First-principles data

1. MgSiSe3 (I-42d): r²SCAN+rVV10 formation enthalpy -0.85 eV/atom
2. Rb2NbCl4F2 (C2/m): r²SCAN+rVV10 magnetic moment 0.00 μ_B/atom
3. U4HfN5 (I4/mmm): r²SCAN mass density 14.25 g/cm3, cohesive energy 6.78 eV/atom, density of states at the Fermi energy 0.832 per eV per atom
4. TaTc (Pm-3m): r²SCAN shear modulus G 142 GPa, modulus of elasticity in tension 364 GPa
5. beta-yttrium fluoride: r²SCAN volume 12.0 A^3/atom [measured: volume = 11.96 Å³/atom (diffraction)]
6. Na2Fe3O6 (P-1): r²SCAN magnetic moment 0.00 μ_B/atom
7. CoBe4Si (F-43m): GGA-PBEsol ω_log 32.0 meV, clean-limit London penetration depth 51 nm, clean-limit coherence length 703 nm, λ × mean-squared phonon energy 772 meV²
8. MnZrBr6 (R3): r²SCAN+U+rVV10 (remark: the magnetic order is undecided) largest site-resolved magnetic moment 4.54 Bohr magnetons, net magnetization 0.24 T, FM stabilisation energy against the most favourable competing order 0.0 meV per magnetic atom